Calculations on Zn₃SbI₃ in Pm with MS-PBEl yield a conduction-band effective mass of 0.17 mₑ.
Calculations on CaTlSbBr₂Cl₄ in C2 (+3% uniaxial strain along [001], other dimensions held) with r²SCAN (remark: without LO-TO splitting) yield an ω_max(Γ) of 235 cm^-1.
Calculations on CaMg3P2N6 in P1 with GGA-PBEsol yield a volume of 11.5 Å³ per atom.
With HSE, we obtain for LiInS₂ in R3̄m a density of 4.140 g/cm^3, a nearest-neighbor distance averaged over all atoms of 2.637 Å, a unit cell dimension a of 3.738 Å, a c lattice constant of 18.48 Å and an average distance from the S site to its 6 nearest neighbors of 2.652 Å. Experimentally, LiInS2 (orthorhombic, Pna21) has a density of 3.54 g/cm³.
With PET-MAD-S 1.6 (machine-learned potential), we obtain for V₄Rh₄Ga₂BiSb in I4̄ a lowest optical-branch frequency at the BZ center (negative for an imaginary mode) of 73.42 cm^-1.
Calculations on Cs₂ZnCl₂Br₂ in I4/mmm with r²SCAN+D3(BJ) yield an orientationally averaged effective hole mass (harmonic average) of 2.040 mₑ.
With GGA-PBEsol, we obtain for Sn₂Si₃C₄Ge in P3m1 (+1% uniaxial strain along [11-20], other dimensions held) a density of states within about 0.2 eV of the Fermi energy of 0.109 states/eV per atom, a strain-induced change in total energy of 1.117 meV per atom and an axial stress under uniaxial loading (tensile positive) of 2.521 GPa.
With GGA-PBEsol, we obtain for Ti₆CN₅ in P3̄m1 a formation enthalpy of -1.77 eV atom⁻¹.
Calculations on 4H-GaSe (-2% uniaxial strain along [1-100]) with HSE06+D3(BJ) yield a computed bandgap energy of 1.88 eV. Measurements on GaSe (P63mc) find a band gap of 3.0 eV (film, 2 layers, 77 K, scanning tunnelling spectroscopy).
With GGA-PBEsol, we obtain for Mg₃Hf₂TiIr₃Ga₃ in Imm2 (+1.2% biaxial strain in the (001) plane) a computed lowest direct bandgap of 1.110 eV.
With optPBE-vdW, we obtain for Zn₂HgGe₃As₆ in C2 a formation enthalpy of -0.04 eV atom⁻¹.
Calculations on SrCaNi₂Ag₂Si₄ in C222 with MACE-MPA-0 (machine-learned potential) yield a shear modulus (VRH average) of 43.01 GPa, a Young's modulus (Voigt–Reuss–Hill average) of 110.4 GPa, a highest Gamma-point phonon wavenumber of the calculated cell of 367.5 cm^-1, an alloy formation enthalpy from the I4̄m2 parent compounds CaNiAgSi₂ and SrNiAgSi₂ of 4.720 meV per atom, a νH of 0.283 and an isotropic aggregate VP of 5.184 km/s.
With r²SCAN, we obtain for Ga₃AlSb₂PN in Pm a volume of 20.9 Å³ per atom.
With SevenNet-0 (machine-learned potential), we obtain for Na₅BiF₈ in C2/m a lowest optical-branch frequency at the BZ center (negative for an imaginary mode) of 47.99 cm^-1.
Calculations on BaSrSi8O18 in P312 with r²SCAN yield a volume of 12.1 Å³ per atom.
Calculations on Co₃Al₂Si in P4/mmm with r²SCAN yield a unit cell dimension a of 2.795 Å, a c lattice constant of 8.476 Å, a density of 6.493 g/cm^3 and a nearest-neighbor distance averaged over all atoms of 2.399 Å.
With RPA@r²SCAN, we obtain for InP in P6̄m2 a formation enthalpy of 0.13 eV atom⁻¹. As measured, InP (F-43m) has a formation enthalpy of -88.7 kJ/mol (298 K).
With HSE, we obtain for Mn₃FeAl₄ in P4/mmm (remark: doubtful: it relaxed to a cell whose proportions differ from the given one's by over 8%; without LO-TO splitting) an ω_max(Γ) of 324 cm^-1.
With r²SCAN+D3(BJ), we obtain for AgAuS in P2₁/m a unit cell dimension a of 4.085 Å, a length of lattice vector b of 5.957 Å, a c lattice constant of 5.746 Å, a density of 8.518 g/cm^3, a nearest-neighbor distance averaged over all atoms of 2.400 Å and a cell angle beta (conventional cell) of 110.0 °. Experimentally, AgAuS (petrovskaite) has a density of 9.44 g/cm³ (X-ray density).
With LDA, we obtain for Zr₃Pb in P6₃/mmc a formation enthalpy of -0.25 eV atom⁻¹.
Calculations on Sb₃GaN₂As₂ in Cmm2 (on the lattice of In3GaN2As2) with N12 yield a density of states within about 0.2 eV of the Fermi energy of 0.316 states/eV per atom.
With GGA-PBEsol, we obtain for Ag₄TiTe₄ in I4̄2m (-1.5% biaxial strain in the (110) plane) a strain-induced change in total energy of 3.131 meV per atom and a direction-averaged in-plane stress σip (positive for tension) of -1.217 GPa.
With PET-OMAD-S (machine-learned potential), we obtain for B1 HfN (+3.6% shear strain between [001] and [110]) (remark: without LO-TO splitting) an ω_max(Γ) of 517 cm^-1.
Calculations on BaMg3 in P63/mmc with N12-SX yield a density of states within about 0.2 eV of the Fermi energy of 0.701 states/eV per atom.
Calculations on Ag₂CuSbTe₄ in I4̄2m with HSE yield a formation enthalpy of -0.11 eV atom⁻¹.
Calculations on SnSiS₄ in I4̄ with PET-OMAD-S (machine-learned potential) (remark: without LO-TO splitting) yield an ω_max(Γ) of 523 cm^-1.
With HSE, we obtain for Ba₄Se₃Te in Pmmm a volume of 38.3 Å³ per atom.
Calculations on TaP in I4₁md with r²SCAN+SOC yield a volume of 15.7 Å³ per atom.
With r²SCAN, we obtain for CdMg₄O₅ in I4̄m2 (+4.5% shear strain between [001] and [100]) a strain-induced change in total energy of 4.867 meV per atom and a shear component of the stress tensor of 2.755 GPa.
Calculations on Mg₄STe₃ in Amm2 with LDA yield a conduction-band effective mass of 0.23 mₑ.
With GGA-PBEsol, we obtain for K₅H₄Cl in Immm (remark: without LO-TO splitting) an ω_max(Γ) of 715 cm^-1.
Calculations on Ta₅Mo in Cmmm with N12 yield a volume of 17.2 Å³ per atom.